Within r²SCAN, a neutral Zr vacancy (site 1 of 3) in Zr6TiC7 in R-3m (42-atom cell) is found to have an average nearest-neighbor outward relaxation at the defect site of 0.146 Å and a maximum host-atom displacement Δr$_{max}$ of 0.161 Å.
Within PET-OMAD-S (machine-learned potential), a neutral Cu vacancy in Pd3AgCu2 in P4/mmm (24-atom cell, from the pure elements) is found to have a defect formation energy of 1.4 eV.
Within HSE06, Al$_{5}$P$_{2}$Sb$_{3}$ in I$\bar{4}$m2 is found to have a calculated widest band gap in the vicinity of the Fermi level of 1.294 eV and a calculated HOMO-LUMO gap of 1.294 eV.
Within HISS, a Hf$_\text{Zr}$ center in YZrN$_{2}$ in R$\bar{3}$m (1 in 7) is found to have a density of states N(E) averaged over approximately E$_{F}$ ± 0.4 eV of 0.173 states/eV per atom.
ZrCuGeAs in P4/nmm was studied in r²SCAN, where its length of lattice vector a equals 3.712 Å, its cell length c equals 9.666 Å, its calculated density equals 7.538 g/cm³, its average nearest-neighbor distance equals 2.607 Å and its shortest interatomic distance d$_{min}$ equals 2.503 Å. As measured, ZrCuGeAs (P4/nmm) has a = 3.716, c = 9.564 Å (single crystal, single-crystal X-ray diffraction).
Within HSE12, a neutral O$_\text{i}$ center in BaCu in R$\bar{3}$m (28-atom cell) (remark: doubtful: the average over energy may be far from the value at the Fermi level itself, and can even change the other way) is found to have a density of states N(E) averaged over approximately E$_{F}$ ± 0.4 eV of 0.540 states/eV per atom.
Within GGA-PBEsol, a Ga$_\text{Be}$ center in CsBeCuS$_{2}$ in Cmme (1 in 8) is found to have a ΔE$_{sub}$ of 1.9 eV.
An In$_\text{Mg}$ center (2-fold site) in BaMg$_{5}$Au$_{2}$ in Immm (1 in 20) was studied in HSE06, where its density of states N(E) averaged over approximately E$_{F}$ ± 0.4 eV equals 0.447 states/eV per atom.
Within SG4, the (010) surface of Pt3S2Se2Te2 in Cm (3.8 Å film) is found to have a calculated E$_{g}$ of 0.5 eV.
Within r²SCAN, K3RbCl8F4 in I4/mmm is found to have an energy of mixing ΔE$_{mix}$ (reference states: RbCl$_{2}$F and KCl$_{2}$F, both in space group P4/mmm) of 1.244 meV atom⁻¹.
Within GGA-PBEsol, a neutral Sc$_\text{Mo}$ center in Sc$_{2}$MoO$_{6}$ in P4$_{2}$/mnm (36-atom cell, from the pure elements) (remark: doubtful) is found to have a defect formation energy of 3.0 eV.
the Hf$_{2}$Ni$_{2}$AlSb(100) surface in I$\bar{4}$2d (10.5 Å film) was studied in r²SCAN (remark: doubtful: the gap is so narrow that the bands may be crossed or inverted), where its calculated E$_{g}$ equals 0.0 eV.
Within r²SCAN, a (100) film of ScPd$_{7}$Ge$_{2}$ (about 8 Å thick (on the ordered crystal's own axes)) is found to have a density of states N(E) averaged over approximately E$_{F}$ ± 0.2 eV of 0.365 states/eV per atom.
P substituting for As (site 1 of 3) in In8N3As5 in Pmm2 (1 in 10) was studied in LDA (remark: doubtful: it includes the strain energy of another functional's geometry), where its ΔE$_{sub}$ equals 0.0 eV.
An Ag$_\text{Pt}$ center in SrPtGa$_{3}$ in I4mm (1 in 5) was studied in SevenNet-l3i5 (machine-learned potential), where its ΔE$_{sub}$ equals 1.5 eV.
The (010) surface of In4AlP2Sb3 in Cm (8.7 Å film) was studied in r²SCAN, where its electron affinity equals 3.8 eV.
Within vdW-DF2, a neutral Sb-on-As antisite (site 2 of 3) in In5AlAs3Sb3 in P3m1 (36-atom cell, from the pure elements) (remark: doubtful: it includes the strain energy of another functional's geometry) is found to have a defect formation energy of 0.6 eV.
Within HSE06, the dinickel silicide(100) surface in P4/nmm (5.1 Å film) is found to have a density of states N(E) averaged over approximately E$_{F}$ ± 0.2 eV of 0.177 states/eV per atom.
Mo$_{4}$S$_{3}$Te$_{5}$ in Cm was studied in LDA, where its volume equals 21 A^3/atom.
A neutral V$_\text{Bi}$ center in NaMnBi in P4/nmm (24-atom cell, from the pure elements) was studied in HSE06 (remark: doubtful: it includes the strain energy of another functional's geometry), where its defect formation energy equals 2.8 eV.
Within r²SCAN, the (110) surface of PdNi4 in I4/m (8.0 Å film) is found to have a density of states N(E) averaged over approximately E$_{F}$ ± 0.2 eV of 1.148 states/eV per atom, a degree of spin polarisation around E$_{F}$ of -72.08 % and a maximum local spin moment of 1.045 μB.
Within GGA-PBEsol, the copper niobate(100) surface in P$\bar{1}$ (3.6 Å film) (remark: not the ground state) is found to have a magnetic moment of 0.1 μ_B/atom.
Within GGA-PBEsol, a (110) film of BaZn (about 11 Å thick, with Ca for the outermost Ba) is found to have a workfunction of 3.0 eV.
Within r²SCAN, a neutral V$_\text{Ti}$ center in MgTiCu$_{4}$ in F$\bar{4}$3m (24-atom cell) is found to have a density of states N(E) averaged over approximately E$_{F}$ ± 0.4 eV of 0.615 states/eV per atom.
In$_{2}$NSb in Pmc2$_{1}$ was studied in r²SCAN, where its θ$_{D}$^el equals 232.7 K.
the NbW$_{2}$Mo(110) surface in Fm$\bar{3}$m (11.2 Å film) was studied in HSE06, where its calculated E$_{g}$ equals 0.0 eV.
Within PBEsol+DMFT, a neutral V$_\text{N}$ center in CrZrCN in R3m (28-atom cell) (remark: not the ground state) is found to have a maximum long-time d-shell magnetic moment in the paramagnetic phase of 2.515 μB and an instantaneous d-shell moment (maximum over sites) of 2.902 μB.
Within DD-r²SCANH, a S$_\text{Se}$ center (site 2 of 2) in Pb$_{2}$SeTe in P2/m (1 in 6) is found to have a calculated HOMO-LUMO gap of 1.036 eV.
A sheet of TeSe$_{2}$ in C2/m (3 layers) was studied in rVV10, where its cleavage energy equals 0.5 J m-2.
Within GGA-PBEsol, Pt$_{2}$Au in I4/mmm is found to have a volume of 16 A^3/atom.
Within HSE06, the (010) surface of GaAl2P2Sb in Cm (4.0 Å film) is found to have an IP of 6.0 eV.
the TaCoNiAl(110) surface in F$\bar{4}$3m (6.3 Å film) was studied in HSE06, where its workfunction equals 4.6 eV.